Simulation summary

Pb7Hg3S10 (C2/m) | r2SCAN+rVV10 | calculated minimum direct band gap: 0.88 eV
SnAg2Li4 (C2/m) | r2SCAN+rVV10 | formation enthalpy: -0.24 eV atom⁻¹
TaNiNa4O6 (C2) | r2SCAN+U | calculated band gap: 1.08 eV
Ag2MgGd (Fm-3m) | r2SCAN+rVV10 | average volume per atom: 21.2 Å^3/atom
TiBr2Cl (P-1) | r2SCAN+rVV10 | average volume per atom: 26.8 Å^3/atom
HoSiS3 (R-3) | r2SCAN+rVV10 (remark: 4f moments left out) | total magnetic moment per atom: 0.00 μB per atom
Ga4Sr (I4/mmm) | DFT-r2SCAN | average volume per atom: 20.9 Å^3/atom [experiment: volume 21.19 Å³/atom (diffraction)]
PbBr2 (P4_2/mnm) | r2SCAN+rVV10 | calculated band gap: 2.87 eV [experiment: PbBr2 (Pnma): optical gap 3.93 eV (8 K, two-photon excitation spectroscopy)]
AgAsO3 (R-3) | DFT-HSE06 | calculated band gap: 2.21 eV
Co2CaP2 (I4/mmm), non-spin-polarized | DFT-r2SCAN | calculated band gap: 0.00 eV
ScLuLi2O4 (P2/c) | DD-RSH-CAM with spin-orbit coupling | calculated band gap: 7.86 eV
Ag4AsO4Cl (P2_1) | r2SCAN with spin-orbit coupling | r²SCAN spin-splitting energy ΔE at the VBM: 59 meV | αR (VBM, r2SCAN): 0.47 eV Å | single-axis spin fraction at the valence band edge in r²SCAN: 100 % | overall weight of one spin axis in the VB-edge spin texture with the r2SCAN meta-GGA: 95 % | r²SCAN spin-splitting energy ΔE at the CBM: 0.000 meV
TiGdSi2 (Pmn2_1) | DFT-PBE | average volume per atom: 18.4 Å^3/atom
Cr3NaO8 (C2/m) | DFT-PBE | density: 3.06 g/cm3 | formation energy with respect to competing phases: -37 meV per atom | E_coh: 5.10 eV atom⁻¹
U3NiO10 (P-1) | r2SCAN+U | largest local moment: 1.69 μB | magnetisation μ0M: 0.00 T | E(lowest non-FM order) − E(FM): -1 meV per magnetic atom
LuCaNaF6 (P3) | DFT-r2SCAN | average volume per atom: 11.8 Å^3/atom
BeB2C2 (P-3m1) | DFT-r2SCAN | average volume per atom: 7.9 Å^3/atom
Mn2NaRbP2 (P4/nmm), transition: Néel | r2SCAN fit to orders, mean field | molecular-field Néel point (fit to ordered spin states): 1613 K
BaSeO4 (Pnma) | r2SCANh | formation enthalpy: -1.88 eV atom⁻¹ [experiment: formation enthalpy -280 kcal/mol (298 K)]
SnAgSr (P-6m2) | DFT-r2SCAN | total magnetic moment per atom: 0.00 μB per atom
MnLiNaO2 (P3m1) | DFT-r2SCAN | formation enthalpy: -1.80 eV atom⁻¹
Cd2Os2O7 (Fd-3m) | DFT-r2SCAN | density: 8.99 g/cm3 | formation energy with respect to competing phases: -79 meV per atom | E_coh: 4.71 eV atom⁻¹
Rb3ScF6 (P21/c) | DFT-r2SCAN | formation enthalpy: -3.55 eV atom⁻¹
NiK2SiSe4 (P1) | r2SCAN+rVV10 | total magnetic moment per atom: 0.00 μB per atom